First-principles data

ordered Mg0.5Zn0.5O (Pmmn) by PBEsol → average volume per atom 9.5 Å³ per atom
L12 MnNi3 by HSE12s → average volume per atom 12.1 Å³ per atom [expt.: volume 11.60 Å³/atom (diffraction)]
CsZnAs (C2/m), at 1 GPa by PBEsol → average volume per atom 30.2 Å³ per atom
TiNbMoSi (P4mm) by AM05 → average volume per atom 15.3 Å³ per atom
weberite-type La3TaO7 (Cmcm), ε_[100] = -1%, uniaxial by N12 → average volume per atom 14.6 Å³ per atom
CrMo3Ru2 (R-3m) by PBEsol → average volume per atom 14.4 Å³ per atom
LuBiO2 (R-3m) by r²SCAN+D3(BJ)-ATM → average volume per atom 17.4 Å³ per atom
CaZn2Se3 (P3m1) by r2SCAN → average volume per atom 26.3 Å³ per atom
ordered Sc0.25In0.25Al0.5N (C2/m) by HISS → average volume per atom 9.9 Å³ per atom
ordered CdS0.25Te0.75 (I-42m) by HSE06 → average volume per atom 32.6 Å³ per atom
NbSi (Cmcm) by PBEsol → average volume per atom 15.1 Å³ per atom
Zr3MoRh2 (P4/mmm) by PBEsol → average volume per atom 17.5 Å³ per atom
CsAcSe2 (P6_3/mmc), (11-20) biaxial strain, ε = +1.6% by r2SCAN → average volume per atom 39.8 Å³ per atom
Rb5NaH6 (P-62m) by r2SCAN → average volume per atom 24.3 Å³ per atom
Sr2ScO3Cl (P4/nmm), +3% uniaxial strain along [110] by SevenNet-l3i5+D3(BJ) (machine-learned potential) → average volume per atom 17.0 Å³ per atom
GeSi7 (P-4m2), +4.5% biaxial strain in the (001) plane by GFN1-xTB (tight binding) → average volume per atom 23.3 Å³ per atom
ordered K0.5Rb0.5HF2 (I422), at 2 GPa by PBE0 → average volume per atom 14.0 Å³ per atom
CuCdInS3 (Cm) by LDA → average volume per atom 21.5 Å³ per atom
Al4P3As (R-3m) by SOGGA → average volume per atom 16.3 Å³ per atom
half-Heusler VCoGe by r2SCAN → average volume per atom 13.6 Å³ per atom
InGa5Bi6 (P3m1), (0001) biaxial strain, ε = -3% by r2SCAN → average volume per atom 31.9 Å³ per atom
YTa2Rh3 (P4/mmm) by HSE06 → average volume per atom 17.6 Å³ per atom
LaMn2Ge2 (Fmmm) by r²SCAN+rVV10 → average volume per atom 19.9 Å³ per atom
tetragonal germanium disulphide (I-42d) by optB88-vdW → average volume per atom 23.6 Å³ per atom [expt.: volume 22.88 Å³/atom (diffraction)]
ordered AlAs0.8Sb0.2 (I-4) by PBEsol → average volume per atom 24.0 Å³ per atom
ordered In0.8Al0.2P0.2As0.8 (Imm2) by HSE06 → average volume per atom 26.7 Å³ per atom
ordered Sr0.5Ca0.5F2 (Cmmm) by PET-MAD-S 1.6 (machine-learned potential) → average volume per atom 17.7 Å³ per atom
YZr2Al6 (P6/mmm) by MACE-MPA-0 (machine-learned potential) → average volume per atom 18.7 Å³ per atom
InMnVCl6 (P312) by LDA (remark: doubtful: it relaxed to a cell whose proportions differ from the given one's by over 8%) → average volume per atom 23.0 Å³ per atom
YSc2AlN4 (R3m) by TM → average volume per atom 11.4 Å³ per atom
Y2GeMoO8 (I-4) by PBEsol → average volume per atom 11.8 Å³ per atom
CuAuZnGeSe4 (I-4) by HSE06 → average volume per atom 23.4 Å³ per atom